Task: estimate the GW (G₀W₀@r2SCAN) result for ZrSi3O8 (Cmmm).
Answer: computed minimum direct band gap 5.335 eV

Q: What does sX-LDA give for body-centered cubic Ag$_3$PO$_4$ (+0.8% uniaxial strain along [001])?
A: The computed minimum direct band gap is 1.975 eV and the median photon energy hν for optical transitions is 10.15 eV.

Q: What does DD-r2SCANH give for KNaBeGeCl$_6$ (R3) (+2% biaxial strain in the (0001) plane, other dimensions held)?
A: The computed minimum direct band gap is 7.263 eV.

Task: estimate the HSE result for Na2SnCl4I2 (I4/mmm).
Answer: computed minimum direct band gap 2.779 eV and median photon energy hν for optical transitions 8.629 eV

Q: What does evGW0@r2SCAN give for Hg$_2$TeS (P1)?
A: The computed minimum direct band gap is 1.446 eV.

Task: estimate the HSE12 result for Ge2Bi2Te5 (Cm).
Answer: computed minimum direct band gap 0.671 eV

Q: What does SCAN+rVV10 give for SrPbSSe (R3m)?
A: The computed minimum direct band gap is 1.913 eV.

Q: What does vdW-DF3-opt1 give for CN6O (Pnma) (at 3 GPa)?
A: The computed minimum direct band gap is 3.357 eV.

Q: What does HSE03 give for PbSn$_4$Te$_5$ (C2/m)?
A: The computed minimum direct band gap is 0.306 eV.

Q: What does HSE give for ScWN$_3$ (C2/m)?
A: The computed minimum direct band gap is 1.527 eV.

Q: What does GGA-PBEsol give for Ag2SnSiTe4 (P1) (remark: doubtful: the gap is so narrow that the bands may be crossed or inverted)?
A: The computed minimum direct band gap is 0.350 eV.

Q: What does HSE give for AuVF$_6$ (R$\bar{3}$) (+3% uniaxial strain along [0001])?
A: The computed minimum direct band gap is 2.031 eV, the strain energy E$_s$ is 0.093 meV per atom and the uniaxial stress (tension positive) is 0.197 GPa.

Task: estimate the HSEsol result for Mg$_3$Ga$_2$O$_6$ (R3m).
Answer: computed minimum direct band gap 4.460 eV

Task: estimate the rev-vdW-DF2 result for BaSi$_7$P$_{10}$ (P1).
Answer: computed minimum direct band gap 0.893 eV

Task: estimate the HSE result for RbAlS$_2$ (P4$_2$/m).
Answer: computed minimum direct band gap 4.277 eV, median photon energy hν for optical transitions 8.586 eV and relative energy E$_{rel}$ (reference: Immm structure) 4.49 meV per atom

Q: What does TASK give for PbTiO$_3$ (P2$_1$/m)?
A: The computed minimum direct band gap is 3.851 eV.

Task: estimate the DD-RSH-CAM result for In$_4$Se$_5$S$_3$ (Cm) (Cm order with 40% unlike pairs).
Answer: computed minimum direct band gap 1.212 eV

Q: What does TASK give for ZnSnP14 (Pnma)?
A: The computed minimum direct band gap is 1.760 eV.
When it is measured, the band gap is 1.6 eV.

Task: estimate the HSE result for MgZn3SeSTe2 (Cm).
Answer: computed minimum direct band gap 2.285 eV

Task: estimate the GGA-PBEsol result for double perovskite NaLa$_2$TaO$_6$ (-1% biaxial strain in the (001) plane).
Answer: computed minimum direct band gap 4.181 eV

Q: What does M08-SO give for Ca$_2$ZnO$_3$ (Immm)?
A: The computed minimum direct band gap is 7.337 eV.

Task: estimate the HSE06+SOC result for Cs$_3$YF$_6$ (Fm$\bar{3}$m).
Answer: computed minimum direct band gap 7.766 eV

Task: estimate the HSE12 result for Ba$_4$Zr$_4$O$_{11}$ (Amm2).
Answer: computed minimum direct band gap 1.358 eV

Task: estimate the HSE result for NaScSe$_2$ (P6$_3$/mmc) (on the lattice of NaScS2).
Answer: computed minimum direct band gap 2.859 eV

Q: What does MN15 give for In$_2$Al$_5$P$_4$As$_3$ (R3m)?
A: The computed minimum direct band gap is 3.309 eV.

Task: estimate the r2SCAN+rVV10 result for HfMnO$_4$ (P2$_1$/c).
Answer: computed minimum direct band gap 1.320 eV

Q: What does DD-r2SCANH give for Na$_2$Ba$_2$UO$_2$S$_4$ (P$\bar{1}$)?
A: The computed minimum direct band gap is 3.359 eV.

Q: What does HSE give for Ga$_4$AlInN$_6$ (R3)?
A: The computed minimum direct band gap is 3.014 eV.

Q: What does BEEF-vdW give for Ge$_3$SeTe$_2$ (Pmmn) (+2.4% uniaxial strain along [100], other dimensions held)?
A: The computed minimum direct band gap is 0.803 eV.

Q: What does r²SCAN give for C$_{13}$P$_2$ (R$\bar{3}$m)?
A: The computed minimum direct band gap is 2.578 eV.

Task: estimate the HISS+SOC result for CdS (P3m1) (on the lattice of HgS).
Answer: computed minimum direct band gap 2.516 eV and harmonic average of the effective mass of holes over crystal directions 0.464 m_0
When unstrained CdS (P63mc) is measured, the hole mass is 0.8 m_e (300 K). When unstrained CdS (greenockite, P63mc) is measured, the band gap is 2.4 eV.

Task: estimate the HSE06+D3 result for C$_{16}$H$_{16}$N$_2$S$_4$ (P$\bar{1}$) (at 4 GPa).
Answer: computed minimum direct band gap 2.683 eV